Simulation summary

zinc-blende ScN by DFT-LDA => mean clamped-ion dielectric constant 6.752; vs observed: ScN (Fm-3m): electronic permittivity 8.3 (film, spectroscopic ellipsometry)
AgRbS (P4/nmm, No. 129) by DFT (PBEsol) (remark: doubtful) => mean clamped-ion dielectric constant 6.357, long-wavelength refractive index n∞ averaged over polarisation directions 2.521
ZnTe (F-43m) by DFT (PBE) (remark: doubtful) => mean clamped-ion dielectric constant 9.226; vs observed: electronic permittivity 7.3 (optical dielectric constant)
GaInS2 (P-3m1, No. 164) by PBE+D3(BJ) (remark: doubtful) => mean clamped-ion dielectric constant 6.821, long-wavelength refractive index n∞ averaged over polarisation directions 2.612